Calculated properties

* aluminium nitride (space group P6_3/mmc): DFT (r2SCAN) static dielectric constant κ 17.7 [expt.: AlN (phase not stated): static permittivity 9 (gate dielectric)]
* cubic strontium difluoride (space group Fm-3m): DFT (PBEsol) static dielectric constant κ 7.3 [expt.: static permittivity 6.465 (300 K, capacitance at 1 kHz)]
* cesium silicofluoride (space group Fm-3m), constrained to the Rb2SiF6 lattice: DFT (r2SCAN) static dielectric constant κ 4.0
* Li4NH (space group I41/a), +1% biaxial strain in the (100) plane: DFT (PBEsol) static dielectric constant κ 11.7
* YSc2InN4 (space group I4/mmm): DFT (PBEsol) (remark: doubtful) static dielectric constant κ 132.0
* Na3BrI2 (space group P-3m1), +3% biaxial strain in the (0001) plane: DFT (PBE) static dielectric constant κ 9.2
* NaNbO3 (space group Amm2): DFT (PBEsol) static dielectric constant κ 217.0 [expt.: NaNbO3 (perovskite, Pbcm): static permittivity 350]
* wurtzite GaN (space group P63mc), +1.2% biaxial strain in the (11-20) plane: DFT (PBEsol) static dielectric constant κ 10.7 [expt.: unstrained GaN (2H, P63mc): static permittivity 8.9]
* rhombohedral perovskite potassium metaniobate: DFT (PBEsol) static dielectric constant κ 45.0 [expt.: KNbO3 (Amm2): static permittivity 1000 (component associated with r42)]
* InHF2 (space group P4/mmm), +3% biaxial strain in the (001) plane: DFT (PBE) static dielectric constant κ 11.5
* olivine dimagnesium silicate, at 3 gigapascals: DFT (PBEsol) static dielectric constant κ 6.8 [expt.: Mg2SiO4 (Pnma) at ambient pressure: static permittivity 6 (ceramic, at 1 MHz, bulk density 2.8 g/cm3)]
* calcium difluoride (space group P4_2/mnm): DFT (PBEsol) static dielectric constant κ 6.7 [expt.: CaF2 (fluorite, Fm-3m): static permittivity 6.7 (293 K)]
* cerussite (lead(II) carbonate) (space group Pnma): DFT (PBEsol) static dielectric constant κ 25.4 [expt.: static permittivity 18.6 (288 K)]
* thortveitite-type lutetium disilicate, under uniaxial strain of +1.2% in the [100] direction: DFT (PBEsol) static dielectric constant κ 9.0
* Cs4SnS4 (space group P-43m): DFT (PBEsol) static dielectric constant κ 8.9
* cubic boron monophosphide: DFT (PBE) static dielectric constant κ 9.3 [expt.: static permittivity 11 (cubic, 298 K)]
* tetragonal sodium tetrahydroaluminate: DFT (PBE) static dielectric constant κ 9.2
* W2SSe3 (space group P3m1), -1.5% uniaxial strain along [1-100]: PBE+D3(BJ) static dielectric constant κ 13.0
* hafnium(IV) oxide (space group P3_221): DFT (PBEsol) static dielectric constant κ 4.4 [expt.: HfO2 (phase not stated): static permittivity 25 (gate dielectric)]
* HfPbO4 (space group Cmmm): DFT (PBE) (remark: doubtful) static dielectric constant κ 22.9
* K4ZnP2 (space group R-3m): DFT (PBEsol) (remark: doubtful) static dielectric constant κ 8.5
* Rb4GaNbF12 (space group P-3m1): DFT (PBEsol) static dielectric constant κ 7.1
* ScInO3 (space group Cm): DFT (PBEsol) static dielectric constant κ 18.7
* Sc4InAlN6 (space group C2/m), under uniaxial strain of -1% in the [001] direction: DFT (r2SCAN) static dielectric constant κ 42.4
* ordered In0.25Sc0.75N (space group Pmm2): r2SCAN+D3(BJ)-ATM static dielectric constant κ 21.9
* titanium(IV) oxide-B: DFT (PBE) static dielectric constant κ 34.5 [expt.: TiO2 (rutile, P42/mnm): static permittivity 173 (single crystal, along the principal crystal axis)]
* GaAl5Sb6 (space group P3m1): DFT (PBE) (remark: doubtful) static dielectric constant κ 15.6
* strontium chromate(VI) (space group I4_1/amd), constrained to the CaCrO4 lattice: DFT (PBEsol) static dielectric constant κ 6.7
* 4H-stannic sulfide: PBE+D3(BJ) static dielectric constant κ 15.5 [expt.: SnS2 (P-3m1): static permittivity 17.8 (in the basal plane)]
* GaBN2 (space group R3m): DFT (PBEsol) static dielectric constant κ 10.9
* In2AlP3 (space group P3m1), ε_biax = -1% in the (11-20) plane: DFT (PBE) (remark: doubtful) static dielectric constant κ 12.7
* Al3SbAs2 (space group P3m1): DFT (PBEsol) (remark: doubtful) static dielectric constant κ 12.5